Calculated properties

DFT-r2SCAN gives the (110) facet of Heusler AlMn$_2$V (4.1-Å-thick slab) (remark: doubtful) a net spin moment of 1.00 μB/atom.

DFT-r2SCAN gives Co3FeNi2P4 [Pm] a net spin moment of 0.07 μB/atom.

DFT-PBE gives the (110) facet of NiCoMn$_2$ [P4/mmm, no. 123] (8.1-Å-thick slab) a net spin moment of 2.08 μB/atom.

DFT-PBE predicts that the (111) facet of Pt$_3$V [Pm$\bar{3}$m, no. 221] (6.8-Å-thick slab) has a net spin moment of 0.22 μB/atom.

DFT (LDA) gives a (0001)-cut slab of cobalt (Co) (around 12 angstroms thick, outermost cobalt swapped out for copper) a net spin moment of 1.05 μB/atom.

DFT (LDA) predicts that FePdNi [Imm2] has a net spin moment of 1.23 μB/atom.

BLYP predicts that the (110) facet of NiPt$_2$Co [Pmmm, no. 47] (4.3-Å-thick slab) has a net spin moment of 0.86 μB/atom.

DFT-PBEsol gives TiNbO4 [I-4m2] a net spin moment of 0.10 μB/atom.

DFT-PBEsol predicts that Bh CoPt [P-6m2] has a net spin moment of 1.10 μB/atom. In the lab, CoPt (tetragonal, P4/mmm) shows a saturation moment per atom of 1.18 μB.

DFT-PBEsol gives the (110) surface of CoCuAl2 [P4/mmm] (8.1 Å film) (remark: doubtful) a net spin moment of 0.08 μB/atom.

PW91 predicts that CrKRb$_2$F$_6$ [Fm$\bar{3}$m, no. 225] has a net spin moment of 0.30 μB/atom.

optB88-vdW predicts that Ti2Cl3IBr2 [Pm] has a net spin moment of 0.00 μB/atom.

DFT (LDA) gives the (110) facet of cubic Heusler GaMn$_3$ (4.0-Å-thick slab) (remark: not the ground state; doubtful) a net spin moment of 0.55 μB/atom.

DFT (LDA) gives MnNa$_2$N$_2$ [P$\bar{3}$m1, no. 164] a net spin moment of 0.48 μB/atom.

r2SCAN+rVV10 predicts that the (111) surface of CoPd3 [Pm-3m] (4.5 Å film) has a net spin moment of 0.80 μB/atom.

vdW-DF-C09 gives the (100) facet of PdCo$_6$ [C2/m, no. 12] (12.6-Å-thick slab) a net spin moment of 1.51 μB/atom.

DFT (LDA) predicts that the (010) surface of Mn3S2Se [Immm] (7.3 Å film) has a net spin moment of 1.67 μB/atom.

DFT-PBE predicts that FeAl [Pm-3m] has a net spin moment of 0.36 μB/atom.

PBE+U gives a 2D sheet of chromium oxybromide (CrOBr) a net spin moment of 1.00 μB/atom.

DFT-PBEsol predicts that the (010) facet of RuTiO$_4$ [Cmmm, no. 65] (9.9-Å-thick slab) has a net spin moment of 0.20 μB/atom.

DFT-PBE gives a (110)-cut slab of ZnMnS$_2$ (approximately 7 Å thick, {100} in cubic notation, with magnesium replacing the outermost manganese) a net spin moment of 0.40 μB/atom.

DFT-PBE predicts that Au$_2$Pd$_2$PtNi$_3$ [Fmm2, no. 42] has a net spin moment of 0.31 μB/atom.

DFT-r2SCAN gives the (001) surface of PtNi2 [Immm] (7.7 Å film) a net spin moment of 0.66 μB/atom.

DFT-PBEsol predicts that PdCo [P$\bar{6}$m2, no. 187] has a net spin moment of 1.12 μB/atom. In the lab, PdCo (alloy, Fm-3m) shows a saturation moment per atom of 1.165 μB (magnetic induction).

AM05 predicts that FeV [Pm$\bar{3}$m, no. 221] has a net spin moment of 0.37 μB/atom. In the lab, FeV (Pm-3m) shows a net moment of 0.41 μB/atom (roughly).

DFT-r2SCAN gives a (100)-cut slab of vanadium dioxide (VO$_2$) (around 11 angstroms thick, outermost oxygen swapped out for selenium) (remark: doubtful: the cells may be in different spin or electronic states, so their differences needn't come from the stated change) a net spin moment of 0.33 μB/atom.

DFT-PBE gives NiAs-type chromium monotelluride [P6$_3$/mmc, no. 194] a net spin moment of 1.94 μB/atom. As measured, CrTe (P63/mmc) has a saturation moment per atom of 1.2 μB.

DFT-PBEsol gives the (110) facet of Au$_4$Mn [I4/m, no. 87] (4.6-Å-thick slab) a net spin moment of 0.84 μB/atom.

DFT-r2SCAN gives the (101) facet of Mn$_2$LaSi$_2$ [I4/mmm, no. 139] (11.1-Å-thick slab) a net spin moment of 1.10 μB/atom.

DFT-PBEsol predicts that the (100) facet of Ni$_3$Pd [Pmmn, no. 59] (4.1-Å-thick slab) has a net spin moment of 0.60 μB/atom.

DFT-PBEsol predicts that the (110) facet of CsCl-type FeCo (11.9-Å-thick slab) has a net spin moment of 2.25 μB/atom.

DFT (LDA) gives SnCo$_2$Sc$_2$Si [Fmm2, no. 42] a net spin moment of 0.00 μB/atom.